Formula  Symmetry  System  Functional  Remark  Result  measured
trigonal InGaSe2  P-3m1  +2.4% biaxial strain parallel to (0001), zero out-of-plane strain  PBE+D3(BJ)  without LO-TO splitting  highest zone-center phonon 252 cm⁻¹  -
Sr2HfTiO6  I4/m  -  revTPSS  doubtful  hole mass (harmonic mean over directions) 1.842 m_e  -
tetragonal TaNbC2  P4/mmm  cell parameters taken from TaNbN2  DFT-PBE  -  computed band gap 0.00 eV  -
FeB-type TiSi  Pnma  -  AM05  -  volume 14.5 Å³ per atom  -
cubic LaIr2  Fd-3m  +2.4% axial strain in the [110] direction  SevenNet-l3i5 (machine-learned potential)  -  volume 19.5 Å³ per atom  unstrained LaIr2 (Fd-3m): volume 18.92 Å³/atom (diffraction)
trigonal LiVW2O9  P-3m1  -  PBE+U  -  magnetic moment 0.00 μB per atom  -
tetragonal NaCuB2Te4  I422  under an applied pressure of 4 GPa  DFT-PBEsol  -  change in volume -7.569 %  -
monoclinic Zn3GeO4  Cm  -  r²SCAN+rVV10  -  mean distance from the Zn site to its 4 nearest neighbours 2.034 Å  -
tetragonal W3MoO12  P4mm  -2% biaxial strain parallel to (001)  DFT-PBEsol  -  mean in-plane stress, positive in tension -8.639 GPa  -
tetragonal NaAs  P4/mmm  -  PBE+D3  -  lowest optical phonon at the zone centre (negative if imaginary) 137.8 cm⁻¹  -
orthorhombic Ta2O5  Pmm2  -1% biaxial strain parallel to (001)  RPBE  -  electron effective mass 0.58 electron masses  -
CdI2-type FeI2  -  -3% biaxial strain parallel to (0001)  rev-vdW-DF2  doubtful: the average over energy may be far from the value at the Fermi level itself, and can even change the other way  density of states within about 0.4 eV of the Fermi level 1.070 states/eV per atom  -